According to LDA, MgZn3Se2Te2 (Cm) has a hole effective mass m_h* harmonically averaged over directions of 0.251 m₀.
At the HSE06 level, Bi₂Sr₂Zn (Cmc2₁) shows a calculated E_gap of 0.39 eV.
According to r2SCAN, ordered Al₀.₅Ga₀.₅Co (Fm3̄m) has a formation energy per atom of -0.36 eV per atom.
At the AM05 level, CrGaRu₂ (Fm3̄m) (on the lattice of CrMn2Ga) shows a softest optical mode frequency at q = 0 (negative if unstable) of 266.3 cm⁻¹.
According to PET-MAD-S 1.6+D3(BJ) (machine-learned potential), Cl₄SW (P1̄) has an atomic volume of 25.6 Å³ per atom. In experiments on Cl4SW (P-1), the volume is 26.27 Å³/atom (diffraction).
At the LDA level, CN₂Ni (P6̄m2) shows a maximum local spin moment of 0.000 μB.
At the PBEsol level, BeMgSe2 (I-42d) shows an elastic stiffness constant C13 of 50.57 GPa, an elastic stiffness constant C33 of 71.26 GPa, an elastic stiffness constant C44 of 38.60 GPa, a ν_VRH of 0.308, a v_L (polycrystal) of 5.074 km/s and an aggregate shear-wave velocity V_S of 2.671 km/s.
At the rVV10 level, ordered AgAuTe₀.₅Se₀.₅ (Cmm2) shows a G_VRH of 11.14 GPa, an E_VRH of 29.51 GPa, a highest Γ-point phonon frequency of the simulation cell of 204.4 cm⁻¹, a ν_VRH of 0.325, a v_L (polycrystal) of 2.248 km/s and an aggregate shear-wave velocity V_S of 1.145 km/s.
At the TPSSh level, ordered Cd₀.₅Hg₀.₅Te (P4̄m2) (4 + 4 superlattice) shows a calculated E_gap of 0.46 eV.
According to HSE06+D3(BJ), CrO₂ (R3m) has a calculated E_gap of 0.66 eV.
According to PBEsol, MgSc2Pd3 (P4/mmm) has an atomic volume of 16.9 Å³ per atom.
At the HSE06 level, PdPtBr6 (R-3) (on the lattice of NiPtBr6) (remark: doubtful: a missing or small moment may come from starting with too little spin, or none) shows a calculated E_gap of 0.00 eV.
At the HSE06 level, tetragonal CaO₄W (+1% uniaxial strain along [001]) shows an atomic volume of 13.2 Å³ per atom. When unstrained CaO4W (I41/a) is measured, the volume is 13.03 Å³/atom (diffraction).
According to r2SCAN, GeHfO₈Ti₂ (C2/m) has a calculated E_gap of 2.24 eV.
According to RPA@r²SCAN, Al₂Pd (I4/mmm) has a formation energy per atom of -0.60 eV per atom.
At the r²SCAN+rVV10 level, Al3AsSb2 (I-4m2) (+3% uniaxial strain along [001], other dimensions held) shows a strain energy of 7.015 meV per atom and a stress along the uniaxial loading direction (positive for tension) of 2.760 GPa.
At the HSE06 level, ordered Rb₀.₅Na₀.₅GaSi (P4mm) (remark: doubtful) shows an electronic density of states near the Fermi level (within about 0.2 eV) of 0.075 states/eV per atom.
At the HSE06 level, alpha-quartz O₂Si (P3₂21) (at 8 GPa) shows a calculated E_gap of 8.35 eV. Experiment gives O2Si (P3121) at ambient pressure a band gap of 8.6 eV (XPS valence edge plus core-level electron energy loss onset).
According to PBEsol, PdZr₈ (I4/mmm) has an electronic density of states near the Fermi level (within about 0.2 eV) of 1.392 states/eV per atom, a G_VRH of 24.31 GPa, an E_VRH of 67.72 GPa, an elastic stiffness constant C11 of 125.5 GPa, an elastic stiffness constant C12 of 88.78 GPa and an elastic stiffness constant C13 of 99.15 GPa.
According to HSE06, ZrTi3Si4 (Cm) has an atomic volume of 15.4 Å³ per atom.
At the r2SCAN level, ordered Hg₀.₂Cd₀.₈Se₀.₂Te₀.₈ (R3m) (+1.5% biaxial strain in the (0001) plane) shows a calculated E_gap of 0.41 eV.
At the r²SCAN+rVV10 level, CdI2-type SiS2 (P-3m1) (+3.6% shear strain between [11-20] and [0001]) shows a calculated smallest valence-to-conduction band gap at the same k-point of 2.271 eV.
According to AM05, LaPb₃Pt (I4mm) has a formation energy per atom of -0.33 eV per atom.
According to PBEsol, Pd₃W (I4/mmm) (+1% uniaxial strain along [110]) has a softest optical mode frequency at q = 0 (negative if unstable) of 117.5 cm⁻¹.